Q: What does PBEsol give for K2WO4 in C2/m (at 12 GPa)?
A: The a is 11.60 Å, the cell parameter along the b axis is 5.505 Å, the cell parameter along the c axis is 6.570 Å, the crystal density is 5.441 g/cm^3, the mean nearest-neighbour (NN) spacing is 1.982 Å and the smallest first-neighbour distance of oxygen is 1.768 Å.
As measured, K2WO4 (C2/m) has a = 12.39, b = 6.105, c = 7.56 Å (crystal structure determination, on the paper's own axes). As measured, K2WO4 (monoclinic, C2/m) at ambient pressure has a density of 4.208 g/cm³.